First-principles data

DD-r2SCANH run on Cs2 F6 Na1 Rh1 (#225) finished: computed band gap = 7.5 eV
HSE06 run on Cd1 Hg1 S1 Se1 (#156), -2.4% biaxial strain in the (0001) plane finished: computed band gap = 0.7 eV
BLYP run on Ga5N3P2 (R3m), +1.5% biaxial strain in the (0001) plane finished: computed band gap = 0.0 eV
PBEsol run on La2 O7 Pt2 (#227) finished: computed band gap = 0.9 eV
HSE12s run on Co2Ge (Pnma), no spin finished: computed band gap = 0.0 eV; vs experiment: Co2Ge (hexagonal, P63/mmc): band gap 0 eV (metallic, no gap)
MS-PBEl run on Cs2 I6 Li1 Y1 (#225), -1% uniaxial strain along [110] finished: computed band gap = 3.5 eV
r2SCAN run on Ba3 Ga4 Sn2 (#12) finished: computed band gap = 0.0 eV
r2SCAN+D3(BJ) run on Hf2PtS2Se4 (Cm), +1% uniaxial strain along [001] finished: computed band gap = 1.0 eV
PBEsol run on Mo5 Ta3 (#44), +1% biaxial strain in the (100) plane finished: computed band gap = 0.0 eV
HSE06 run on Al1 Sb1 (#63) finished: computed band gap = 0.0 eV; vs experiment: Al1 Sb1 (sphalerite, F-43m): band gap 1.6 eV (298 K)
HSE06 run on Be2 Hg1 Se3 Te1 Zn1 (#8), +1.6% biaxial strain in the (001) plane, other dimensions held finished: computed band gap = 1.4 eV
DD-r2SCANH run on C2 I4 O2 Pt2 (#15), at 4 GPa finished: computed band gap = 2.4 eV
evGW0@r2SCAN run on F8 Tl1 V1 (#38), on the lattice of TlNbF8 finished: computed band gap = 4.6 eV
LDA run on Br1 Cd2 I11 Pb4 (#6), on the lattice of Sr2Pb4I11Br finished: computed band gap = 1.6 eV
HSE06 run on B2 Ca1 Te4 (#87) finished: computed band gap = 1.2 eV
r2SCAN run on Ga3 Ni1 Pd1 Pt1 Zr3 (#189) finished: computed band gap = 0.0 eV
r2SCAN run on fergusonite GdNbO4 finished: computed band gap = 4.1 eV; vs experiment: band gap 4.93 eV (monoclinic fergusonite, powder, UV-vis diffuse reflectance)
r2SCAN run on K7Ag5Sb4O16 (P2) finished: computed band gap = 1.5 eV
TPSSh run on Be6 Cd1 Hg1 S8 (#216) finished: computed band gap = 3.4 eV
PBE0 run on C1 Cd1 Cl1 K1 O3 (#187) finished: computed band gap = 3.8 eV
r2SCAN run on MoCo3Si4 (R3), +3% biaxial strain in the (10-10) plane, other dimensions held finished: computed band gap = 0.0 eV
HSE06 run on TiHf2VO8 (C222), -2% biaxial strain in the (100) plane (remark: doubtful: the cells may be in different spin or electronic states, so their differences needn't come from the stated change) finished: computed band gap = 1.8 eV
AM05 run on Co3 Ge2 S2 (#166), +2.25% shear strain between [0001] and [1-100] finished: computed band gap = 0.0 eV
HSE06 run on Co1 N5 Zr4 (#87), spins alternating (110) planes finished: computed band gap = 0.0 eV